We ran r²SCAN with the gap of HSE06, with independent particles on AgMg2GaSe4 (space group Pmn21) and found that its film extinction coefficient at 532 nm is 0.00 and its real part of the film's complex refractive index at 532 nm is 2.52.
We ran DFT (r2SCAN) on Tl3Cu3Ta2S8 (space group C2) and found that its high-frequency dielectric constant ε∞ (r2SCAN) is 6.43.
When the (211) face of CuSn4S8 (space group F-43m) is calculated with DFT (r2SCAN), the surface formation energy is 0.18 J/m2.
When Ba2NiWO6 (space group Fm-3m) is calculated with hybrid DFT (HSE06), the largest atomic magnetic moment is 1.75 μ_B, the saturation magnetization is 0.00 T and the magnetic energy difference ΔE = E_other − EFM (lowest-energy other order) is -10 meV per magnetic atom. When Ba2NiWO6 (Fm-3m) is measured, the ordered moment is 2.3 μB (perovskite, for Ni, neutron diffraction).
When MgSiO3 (space group Pbcn) is calculated with DFT (r2SCAN), the mean atomic volume is 10.8 A^3/atom. In experiments on MgSiO3 (Pbcn), the volume is 11.19 Å³/atom (diffraction).
When CuAu-ordered InAlAs2 is calculated with Boltzmann equation in r²SCAN, the coherence fraction κC/(κP + κC) at 300 K from r2SCAN BTE calculations is 0.20 %, the ratio of maximum to minimum directional lattice thermal conductivity at 300 K from the Boltzmann transport equation with the r2SCAN functional is 1.36, the smallest principal value of the lattice thermal conductivity tensor at 300 K calculated with the r²SCAN functional is 20.5 W/(m·K), the mean relative phonon linewidth at 300 K (BTE, r2SCAN) is 0.44 % and the directionally averaged lattice thermal conductivity κL at 300 K from the r2SCAN phonon BTE is 25.44 W/(m·K).
We ran DFT (r2SCAN) on ZrGe2O6 (space group P42/mnm) (temperature: 300) and found that its lattice thermal conductivity along the most conductive direction at 300 K (BTE, r2SCAN) is 10.86 W/(m·K), its κL (avg., isotopically pure, 300 K, r2SCAN-BTE) is 9.87 W/(m·K), its Γ_4ph/Γ_total of heat-carrying phonons at 300 K (r2SCAN, BTE) is 3.7 %, its phonon mean-free-path at a normalised accumulated thermal conductivity of 0.5 at 300 K (Peierls–Boltzmann equation, r²SCAN) is 14.8 nm, its a-axis lattice thermal conductivity at 300 K (r2SCAN, phonon BTE) is 9.06 W/(m·K) and its BTE-calculated b-direction phonon thermal conductivity κph at 300 K in r2SCAN is 9.06 W/(m·K).
We ran r²SCAN with the coupling to phonons on Sc3S4 (space group Cmmm) and found that its γ (r2SCAN, with SOC correction if any) is 5.25 mJ/(mol K²).
We ran Boltzmann equation in r²SCAN+U on BaY2CoO5 (space group P21/c) (temperature: 300) and found that its r2SCAN+U BTE mode-averaged phonon linewidth normalized by frequency at 300 K is 3.36 % and its wave-like tunneling fraction of the lattice thermal conductivity at 300 K from the Boltzmann transport equation with r2SCAN+U is 23.70 %.
When Bi2ScS4Br (space group P21/m) is calculated with r²SCAN+rVV10, the net magnetic moment μ is 0.00 Bohr magnetons per atom.
We ran DFT (r2SCAN) on Mg3ZnSe4 (space group P-43m) and found that its mass density is 3.71 g/cm3, its formation energy with respect to competing phases is 16 meV atom⁻¹ and its cohesive energy of the solid is 3.39 eV per atom.
When the (001) surface of Sr2Y3Te6 (space group C2/m) is calculated with r²SCAN+rVV10, the E_vac − EF is 1.67 eV.
When chalcopyrite CuAlS2 (temperature: 300) is calculated with Boltzmann equation in r²SCAN, the average κL (r2SCAN, 300 K) is 7.08 W/(m·K), the r2SCAN BTE phonon thermal conductivity κph in the direction of poorest heat conduction at 300 K is 6.94 W/(m·K), the ratio of maximum to minimum directional lattice thermal conductivity at 300 K from the Boltzmann transport equation with the r2SCAN functional is 1.03, the mean relative phonon linewidth at 300 K (BTE, r2SCAN) is 2.40 % and the coherence fraction κC/(κP + κC) at 300 K from r2SCAN BTE calculations is 1.81 %.
We ran G₀W₀@r²SCAN on Li2Sr3Nb4O13 (space group I4/mmm) and found that its quasiparticle band narrowing at the Fermi energy (G₀W₀ on top of r²SCAN) is 2 %, its occupied bandwidth from G₀W₀ on top of r²SCAN is 0.97 eV and its G0W0 quasiparticle weight at the Fermi level (r2SCAN starting point) is 0.616.
We ran DFT (r2SCAN) on Li2TiO3 (space group C2/m) and found that its mass density is 3.46 g/cm3, its formation energy with respect to competing phases is -56 meV atom⁻¹ and its cohesive energy of the solid is 5.60 eV per atom. Experimentally, Li2TiO3 (C2/c) has a density of 3.42 g/cm³.
We ran DFT (PBEsol) on Ru7B3 (space group P63mc) and found that its phonon-limited resistivity along the most conductive direction at 300 K is 106.60 uOhm cm, its ratio of the resistivity along the least conductive direction to that along the most conductive is 1.47, its phonon-limited electrical resistivity at 77 K from the Ziman formula is 19.06 uOhm cm, its temperature coefficient of the phonon-limited resistivity at 300 K is 0.376 % per K, its Drude relaxation time at 300 K is 4.8 fs and its PBEsol plasma energy is 2.74 eV.
When Mn2Ga5 (space group P4/mbm) is calculated with DFT (r2SCAN), the bulk modulus B is 83 GPa.
When Ba3Ca (space group P63/mmc) is calculated with DFT (r2SCAN), the enthalpy of formation is -0.04 eV per atom.
When Hf2FeAl3 (space group R-3m) (wavelength: 633, thickness: 10) is calculated with DFT (r2SCAN), the b* (yellowness/blueness) is 1, the CIE 1976 a,b chroma is 1, the flat-surface absorptance averaged over the solar spectrum is 44 %, the daylight transmittance at a film thickness of 10 nm is 26 %, the spectral width of the hyperbolic region is 0.00 eV and the polarised reflectance contrast ΔR at 633 nm is 5 points.
When NaCl-type SrO is calculated with DFT (r2SCAN), the lattice thermal conductivity along the most conductive direction at 300 K (BTE, r2SCAN) is 13.44 W/(m·K).
When NiTi2O5 (space group Cmcm) (temperature: 300, grain: 4) is calculated with r²SCAN+U (remark: without scattering by spins), the phonon thermal conductivity κph in the direction where it is highest, from the Boltzmann equation with r2SCAN+U at 300 K is 9.30 W/(m·K), the average lattice thermal conductivity of the isotopically pure crystal at 300 K (BTE, r2SCAN+U) is 8.93 W/(m·K), the κL along a at 300 K (BTE, r2SCAN+U) is 9.30 W/(m·K), the b-axis κL at 300 K from the phonon BTE with r2SCAN+U is 8.67 W/(m·K) and the phonon thermal conductivity in the c direction at 300 K from the BTE with r2SCAN+U force constants is 8.70 W/(m·K).
We ran DFT (r2SCAN) on Pd2AsTe (space group P-6m2) and found that its mass density is 8.77 g/cm3, its formation energy with respect to competing phases is 85 meV atom⁻¹, its cohesive energy of the solid is 3.63 eV per atom and its DOS(EF) is 0.51 per eV per atom.
We ran DFT (r2SCAN) on Sc3Ni2Zn3 (space group P-62m) and found that its calculated E_gap is 0.00 eV.
We ran r²SCAN+rVV10 on Ge3As2P (space group C2/m) and found that its enthalpy of formation is -0.04 eV per atom.